| Crystal | Space group | Case | Method | Remark | ω_max(Γ) [cm⁻¹] | experiment |
|---|---|---|---|---|---|---|
| GaInAs₂ | P3m1 | ε_biax = +0.8% in the (0001) plane | DFT (PBEsol) | without LO-TO splitting | 246 | - |
| Na3AuBr4 | I4/mmm | - | PET-OMAD-S (machine-learned potential) | without LO-TO splitting | 166 | - |
| cubic lanthanum aluminum oxide | - | -4.5% strain along [111], no Poisson relaxation | DFT-LDA | without LO-TO splitting | 775 | - |
| Al₅PAs₄ | I4̄ | -4.5% (001) biaxial strain, out-of-plane dimension fixed | DFT (PBEsol) | without LO-TO splitting | 465 | - |
| Mg3PAs | Pmm2 | - | DFT-LDA | without LO-TO splitting | 374 | - |
| PdAuSn4Sb4 | C222 | - | MACE-MPA-0 (machine-learned potential) | without LO-TO splitting | 118 | - |
| cubic diamond (carbon) | - | ε_biax = -1.5% in the (001) plane | CHGNet 0.3.0+D3(BJ) (machine-learned potential) | without LO-TO splitting | 1080 | unstrained C (diamond, Fd-3m): highest zone-centre phonon 1332 cm⁻¹ (single crystal, Raman) |
| Cd3PAs | Cmme | - | PET-MAD-S 1.6 (machine-learned potential) | without LO-TO splitting | 260 | - |
| WSiGe | P3₂12 | ε_[0001] = +1.5%, uniaxial | MACE-MPA-0 (machine-learned potential) | without LO-TO splitting | 317 | - |
| Mg2AgCd | Fm-3m | at 8 GPa | PET-OMAD-S (machine-learned potential) | without LO-TO splitting | 271 | - |
| AuCaAs | P6₃/mmc | - | DFT (PBE) | without LO-TO splitting | 212 | - |
| B1 yttrium monoantimonide | - | - | DFT (PBE) | without LO-TO splitting | 159 | - |
| Li₂PbSbBi | P4mm | - | PET-OMAD-S (machine-learned potential) | without LO-TO splitting | 357 | - |
| GeSi₃ | R3m | ε_biax = -1.2% in the (0001) plane | Tersoff (force field) | without LO-TO splitting | 533 | Si0.75Ge0.25 (diamond-type random alloy, Fd-3m): highest zone-centre phonon 502 cm⁻¹ (film, 300 K, Raman scattering) |
| InAgAsCl | P3m1 | ε_biax = +2% in the (0001) plane | DFT (PBEsol) | without LO-TO splitting | 224 | - |
| PdCoSi₂ | P2₁ | - | PET-OMat-S (machine-learned potential) | without LO-TO splitting | 352 | - |